First-principles data

Calculations on WNbAl6 in P4/mmm, no. 123 with PET-OMat-S (machine-learned potential) yield a volume per atom of 15.6 A^3/atom. Calculations on rosiaite (lead metaantimonate) with DFT (PBE) yield a volume per atom of 15.3 A^3/atom. Measurements on it find a volume of 14.49 Å³/atom (diffraction). Calculations on PtCu3 in Pm-3m, no. 221 (at 2.5 GPa) with MACE-MPA-0 (machine-learned potential) yield a volume per atom of 12.8 A^3/atom. Calculations on MnFe2Pd3Ni6 in Pmm2, no. 25 (+1.6% biaxial strain in the (001) plane) with PET-OMat-S (machine-learned potential) yield a volume per atom of 12.6 A^3/atom. Calculations on Si5Ge3 in P-43m, no. 215 (at 2 GPa) with SevenNet-0 (machine-learned potential) yield a volume per atom of 21.0 A^3/atom. With DFT-LDA, we obtain for SnTiN2 in R-3m, no. 166 (at 10 GPa) a volume per atom of 11.2 A^3/atom. Calculations on GeScSbSe4 in I-4m2 (+2.4% uniaxial strain along [001]) with PET-OMat-S (machine-learned potential) yield a volume per atom of 25.8 A^3/atom. With PET-OMAD-S (machine-learned potential), we obtain for zinc-blende SiGe in F-43m a volume per atom of 21.2 A^3/atom. With r2SCAN meta-GGA, we obtain for Ta3Mo5 in Pmmm, no. 47 (+1.5% biaxial strain in the (010) plane) a volume per atom of 16.7 A^3/atom. Calculations on hafnium ditelluride (HfTe2) in P6_3/mmc, no. 194 with rev-vdW-DF2 yield a volume per atom of 30.3 A^3/atom. With DFT (PBE), we obtain for MgSn5O6 in Cm (+2.4% uniaxial strain along [010]) a volume per atom of 19.1 A^3/atom. Calculations on niobium phosphide (NbP) in I4_1md, no. 109 with SevenNet-l3i5 (machine-learned potential) yield a volume per atom of 16.1 A^3/atom.